Simulation summary

Cs7AsTe2 [#11] (start: r²SCAN) was studied in GW (G0W0@r2SCAN), where its theoretical electronic band gap equals 1.33 eV.
In the lab, Al4SiC4 (hexagonal wurtzite-type Al4SiC4, P63mc) shows a band gap of 2.5 eV (phase modulated spectroscopic ellipsometry). Within HSE06, Al4SiC4 [Pnnm] is found to have a theoretical electronic band gap of 2.03 eV.
TiHgTeO6 [#33] was studied in HSE06, where its theoretical electronic band gap equals 3.40 eV.
Within r2SCAN, Ir3RhSi2 [#115] is found to have a theoretical electronic band gap of 0.00 eV.
Within HSE06, Mg9In2O12 [C2/m] is found to have a theoretical electronic band gap of 3.77 eV.
Experiment gives BaSi2 (phase not stated) a band gap of 1.3 eV (indirect, approximate). BaSi2 [P4332] was studied in HSE06, where its theoretical electronic band gap equals 0.37 eV.
Within r2SCAN, Al7Cu24Te [#221] is found to have a theoretical electronic band gap of 0.00 eV.
Within HSE06, ordered GeTe0.75Se0.25 [#160] is found to have a theoretical electronic band gap of 0.48 eV.